DFT results

At the vdW-DF2 level, ScTlF$_{6}$ (space group #148) (uniaxial strain ∥ [0001]: +3.6%) shows a volume of 15 Å³ per atom.
At the HSE06 level, GaCu$_{2}$Pt (space group #123) shows a bulk modulus of 163 GPa.
At the PET-OMat-S (machine-learned potential) level, Cd$_{2}$MgTe$_{3}$ (space group #9) shows a lowest optical phonon at the zone centre (negative if imaginary) of 28.22 cm⁻¹.
At the PBEsol level, VMg$_{3}$O$_{4}$ (space group #13) (-2.4% isotropic strain within the (100) plane) shows a lowest optical phonon at the zone centre (negative if imaginary) of 121.1 cm⁻¹.
At the SevenNet-l3i5 (machine-learned potential) level, Nb$_{2}$Ta$_{3}$CN$_{4}$ (space group #156) shows an elastic constant C44 of 152.1 GPa, a Poisson's ratio (Hill average) of 0.278, a longitudinal speed of sound in a polycrystal of 6.890 km/s, a transverse speed of sound in a polycrystal of 3.823 km/s and an elastic Debye temperature of 568.0 K.
At the r2SCAN level, SnGe4Se4Te (space group R3m) shows a computed smallest direct gap of 0.596 eV.
At the HSE06 level, In$_{2}$BP$_{2}$Sb (space group #156) shows a computed band gap of 0.0 eV.
At the AM05 level, RbKPdCl4 (space group Pmmm) shows a volume of 31 Å³ per atom.
According to HSE06, AlIn$_{4}$PAs$_{4}$ (space group #160) (-3% [11-20] uniaxial strain, lateral dimensions fixed) has a lowest optical phonon at the zone centre (negative if imaginary) of 35.06 cm⁻¹.
According to LDA, InCd$_{2}$KSe$_{2}$S$_{2}$ (space group #42) has a volume of 27 Å³ per atom.
According to r2SCAN, BiMo$_{3}$ (space group #223) has a density of 11.89 g/cm³, a mean distance to the nearest neighbour of 2.665 Å, a lattice constant a of 5.177 Å and a mean distance from the Mo site to its 14 nearest neighbours of 3.008 Å.
According to PET-OMat-S (machine-learned potential), Mo$_{2}$Ti (space group #65) (lattice fixed to that of TiNb$_{2}$) (remark: without LO-TO splitting) has a highest zone-center phonon frequency of 209 cm⁻¹.
At the SCAN level, Cu4TiSe4 (space group I-42m) shows a computed smallest direct gap of 1.732 eV. In the lab, Cu4TiSe4 (cubic, sulvanite-related 2x2x2 superstructure, F-43c) shows a smallest direct gap of 1.31 eV (powder, diffuse reflectance).
According to HISS, CrNiIrPt (space group Pmmm) has a computed band gap of 0.0 eV.
According to PBEsol+D3(BJ), wurtzite AlN (space group #186) (-1.2% isotropic strain within the (10-10) plane) has a volume of 10 Å³ per atom. As measured, unstrained AlN (P63mc) has a volume of 10.43 Å³/atom (diffraction).
At the PBEsol level, NbBiO$_{4}$ (space group #141) shows a lowest optical phonon at the zone centre (negative if imaginary) of 50.43 cm⁻¹, a mean electronic relative permittivity of 5.287, a long-wavelength refractive index (mean over directions) of 2.299 and a birefringence (extraordinary less ordinary index) of 0.247.